Computed values

Formula & Space group & Method & Result & lab value \\
\hline
antigorite (Mg₄₈Si₃₄O₈₅(OH)₆₂) & - & LDA & C33 181 GPa; C44 68.2 GPa; C66 21.3 GPa & - \\
CeCo₃B₂ & P6/mmm & BEEF-vdW & volume per atom 11.2 A^3/atom & volume 11.23 Å³/atom (diffraction) \\